Calculated properties

ordered Na0.8Li0.2I(100) slab [Immm], 8.9-Å-thick slab
functional: HSE12
calculated band gap: 4.60 eV

lead tin sulfide (PbSnS2) [C2/m], (010) face, 12.3-Å-thick slab
functional: r2SCAN+SOC
remark: doubtful: the cells may differ in a second way, such as a distortion that only some of them made, so their differences needn't come from the stated change
calculated band gap: 0.86 eV
expt.: bulk PbSnS2 (Pnma): optical gap 1.05 eV

Sc2NiAl4Si2, (001) film, about 9 Å thick (on the ordered crystal's own axes), with Hf for the outermost Sc
functional: r2SCAN
calculated band gap: 0.00 eV

ScZrP2 [R-3m], (11-20) surface, 5.5 Å film
functional: r2SCAN
calculated band gap: 0.00 eV

Co5RuGe2Si [Amm2]
functional: PBEsol
calculated band gap: 0.00 eV

intermetallic TiIr5 [Cmmm]
functional: HISS
calculated band gap: 0.00 eV

ordered CdS0.75Te0.25 [Cm]
functional: HSE06
calculated band gap: 1.28 eV

RbTlIn2ICl3 [Pm]
functional: HSE06
calculated band gap: 3.01 eV

cadmium tin chloride (CdSnCl6) [R-3], (11-20) face, 9.4-Å-thick slab
functional: HSE12
calculated band gap: 2.92 eV

intermetallic Mg2Zn3Al2, (010) thin film, approximately 10 Å thick, indexed in the ordered unit cell, with Cd on the outermost Mg sites
functional: HISS
calculated band gap: 0.00 eV

intermetallic Y3Pd(100) slab [Pnma], 10.4-Å-thick slab
functional: HSE06
calculated band gap: 0.00 eV
expt.: bulk Y3Pd (Pnma): band gap 0 eV (metallic, no gap)

hexagonal lanthanum(III) bromide(0001) slab, 11.1-Å-thick slab
functional: PBEsol
calculated band gap: 3.01 eV
expt.: bulk LaBr3 (P63/m): band gap 5.9 eV

AgPb2ClBr4(100) slab [C2/m], 17.8-Å-thick slab
functional: PBEsol
calculated band gap: 1.84 eV

dibarium silicide(001) slab [Pnma], 10.0-Å-thick slab
functional: optB88-vdW
remark: doubtful: the gap is so narrow that the bands may be crossed or inverted
calculated band gap: 0.05 eV

indium manganese vanadium fluoride (InMnVF6) [P312], (11-20) face, 5.5-Å-thick slab
functional: HISS
remark: doubtful: the cells may differ in a second way, such as a distortion that only some of them made, so their differences needn't come from the stated change
calculated band gap: 4.68 eV

GaTaO4 [C2/m], (110) surface, 3.6 Å film
functional: HSE06
calculated band gap: 5.27 eV
expt.: bulk GaTaO4 (P2/c): band gap 4.61 eV (powder, diffuse reflectance)

ordered Hf0.5Zr0.5WC2(010) slab [C2/m], 6.3-Å-thick slab
functional: HSE12s
calculated band gap: 0.00 eV

CdAs2 [P21/c]
functional: r2SCAN
calculated band gap: 0.22 eV
expt.: CdAs2 (tetragonal, I4122): band gap 1.0 eV

ordered K0.5Rb0.5CdIrCl6 [C2]
functional: EV93
calculated band gap: 2.38 eV

zirconium niobium carbide (ZrNb2C2) [Immm], (100) face, 8.1-Å-thick slab
functional: PBEsol
calculated band gap: 0.00 eV

hafnium chromium silicide (HfCrSi) [Pnma]
functional: BLYP
calculated band gap: 0.00 eV

Tl2ZrF6 [P-3m1], (10-10) surface, 5.3 Å film
functional: GW (G0W0@PBEsol)
remark: doubtful
calculated band gap: 8.95 eV

BaRuAsF [P4/nmm]
functional: r2SCAN
calculated band gap: 0.00 eV

intermetallic CoPd2Al3(110) slab [P4/mmm], 4.1-Å-thick slab
functional: HSE06
calculated band gap: 0.00 eV

intermetallic Fe3Pd2Ni2 [P-1]
functional: HSE03
calculated band gap: 0.00 eV

Ti3O4 [Fmmm]
functional: PBEsol
calculated band gap: 0.00 eV

intermetallic TiVSn(001) slab [I4/mmm], 21.4-Å-thick slab
functional: HSE06
calculated band gap: 0.00 eV

intermetallic MgYSc4(110) slab [P4/mmm], 9.4-Å-thick slab
functional: HSE03
calculated band gap: 0.00 eV

PuMn2Si2 [I4/mmm], (100) surface, 5.7 Å film
functional: PBEsol+SOC
calculated band gap: 0.00 eV

intermetallic PdAl3(100) slab [Pnma], 13.4-Å-thick slab
functional: HSE06
calculated band gap: 0.00 eV

LiScIrSb [F-43m], (110) surface, 6.8 Å film
functional: HSE06
calculated band gap: 0.00 eV

intermetallic Ni2AgSn4(0001) slab [R-3m], 8.8-Å-thick slab
functional: HSE06
calculated band gap: 0.00 eV